monoclinic Ga2AlAs3 (Cm), Cm order with 50% unlike pairs by PET-OMat-S (machine-learned potential) → average volume per atom 23.7 Å3/atom
rhombohedral LiBiSe2 (R3m) by MACE-MPA-0 (machine-learned potential) (remark: doubtful: it relaxed to a cell whose proportions differ from the given one's by over 8%) → average volume per atom 31.8 Å3/atom
V6FePt (Pm-3) by PBEsol → near-Fermi-level density of states (DOS, window half-width ≈ 0.2 eV) 0.716 states/eV per atom
orthorhombic Nb5MoN6 (Amm2), -1% uniaxial strain along [010] by rev-vdW-DF2 → near-Fermi-level density of states (DOS, window half-width ≈ 0.4 eV) 0.215 states/eV per atom
monoclinic Sn2Ge2SeTe3 (Cm), +1.5% uniaxial strain along [001], other dimensions held by PBE → E(ε) − E(0) 0.699 meV per atom, longitudinal stress in uniaxial tension (+) or compression (−) 0.553 GPa
cubic La4Sb3 (I-43d), -2.4% uniaxial strain along [111] by PBE → near-Fermi-level density of states (DOS, window half-width ≈ 0.4 eV) 0.947 states/eV per atom, E(ε) − E(0) 3.578 meV per atom, longitudinal stress in uniaxial tension (+) or compression (−) -1.467 GPa
perovskite LaScO3, +4.5% uniaxial strain along [100] by MACE-MPA-0 (machine-learned potential) → E(ε) − E(0) 14.99 meV per atom, longitudinal stress in uniaxial tension (+) or compression (−) 8.013 GPa
hexagonal Cs3Cl2Br (P-6m2) by PBE+D3 (remark: doubtful) → hole eff. mass (directional harmonic avg.) 4.436 m₀
tetragonal Ba2TiZrO6 (P4/mmm), -2% uniaxial strain along [100] by r2SCAN → E(ε) − E(0) 4.831 meV per atom, longitudinal stress in uniaxial tension (+) or compression (−) -5.648 GPa
rhombohedral ScAlO3 (R3) by SevenNet-0 (machine-learned potential) → G_Hill 89.48 GPa, modulus of elasticity (Hill average) 227.5 GPa, elastic stiffness coefficient c11 351.0 GPa, elastic stiffness coefficient c12 131.8 GPa, elastic stiffness coefficient c13 73.88 GPa, elastic stiffness coefficient c33 262.3 GPa [experiment: ScAlO3 (perovskite, Pnma): shear modulus 140 GPa (isotropic aggregate)]
orthorhombic TiPtSi (Pnma), +2.4% biaxial strain in the (100) plane by r2SCAN → a-axis length 6.223 Å, b 3.888 Å, lattice parameter c 7.526 Å, mass per unit volume 9.888 g/cc, average nearest-neighbor distance 2.504 Å, distance from titanium to the closest atom in its first coordination shell 2.661 Å [experiment: TiPtSi (Pnma): a = 6.336, b = 3.802, c = 7.337 Å (powder XRD, on the paper's own axes)]
cubic AlSb (F-43m) by PW91 (remark: doubtful) → CBM effective mass 0.31 m₀ [experiment: electron mass 0.39 m_e (300 K)]
rhombohedral Ag2In (R-3m) by PBE (remark: doubtful: it includes the strain energy of another functional's geometry) → ΔEf 0.05 eV per atom
orthorhombic SrCaAsI (Pmm2) by PBEsol → calculated direct gap Eg,dir 1.017 eV
trigonal Sc3Ge2Cl (P-3m1) by PET-OMAD-S (machine-learned potential) → K0 48 GPa
hexagonal NbMoN2 (P-6m2), at 5 GPa by r²SCAN+rVV10 → near-Fermi-level density of states (DOS, window half-width ≈ 0.2 eV) 0.426 states/eV per atom, average vF 5.051 10⁵ m/s